TiNiCu2 [P4/nmm, tetragonal] by MACE-MPA-0 (machine-learned potential) -> volume 13 Å³/atom
CoFeBi2O8 [Cmmm], at 3 GPa by SevenNet-0 (machine-learned potential) -> volume 12 Å³/atom
α-BiFeO3, +1% (11-20) biaxial strain by HISS -> calculated smallest direct gap 4.319 eV, largest spin moment on one atom 4.144 μB; vs experiment: BiFeO3 (R3c): ordered moment = 3.9 μB (for Fe, give or take 0.2, including the spin that spreads onto neighbouring oxygen, at 5 K, by inelastic neutron scattering, on a single crystal)
TiBi [P63/mmc, hexagonal], initial structure: NiAs type by OFR2 -> density of states within about 0.2 eV of the Fermi level 0.925 states/eV per atom, mean Fermi velocity 2.253 10⁵ m/s, energy relative to the CsCl type structure -221.7 meV/atom